I-AuBr (I41/amd): theory against experiment

### Lattice constant a
| source | value | notes |
|---|---|---|
| PBE+D3(BJ) | 7.021 Å | calculated |
| PBEsol | 7.052 Å | calculated |
| measured | 6.94 Å | diffraction |

### Lattice constant c
| source | value | notes |
|---|---|---|
| PBE+D3(BJ) | 9.072 Å | calculated |
| PBEsol | 8.971 Å | calculated |
| measured | 9.252 Å | diffraction |

### Volume
| source | value | notes |
|---|---|---|
| optB88-vdW | 29.02 Å³/atom | calculated |
| MACE-MPA-0+D3(BJ) (machine-learned potential) | 28.64 Å³/atom | calculated |
| PBE+D3(BJ) | 27.99 Å³/atom | calculated |
| r²SCAN+D3(BJ) | 27.94 Å³/atom | calculated |
| LDA | 25.92 Å³/atom | calculated |
| PBEsol+D3(BJ) | 25.28 Å³/atom | calculated |
| PBEsol | 27.89 Å³/atom | calculated |
| r²SCAN+rVV10 | 27.57 Å³/atom | calculated |
| r²SCAN+D4 | 28.36 Å³/atom | calculated |
| PET-MAD-S 1.6+D3(BJ) (machine-learned potential) | 27.81 Å³/atom | calculated |
| PET-OMat-S+D3(BJ) (machine-learned potential) | 28.21 Å³/atom | calculated |
| SevenNet-0 (machine-learned potential) | 32.68 Å³/atom | calculated |
| PBE | 32.46 Å³/atom | calculated |
| measured | 27.85 Å³/atom | diffraction |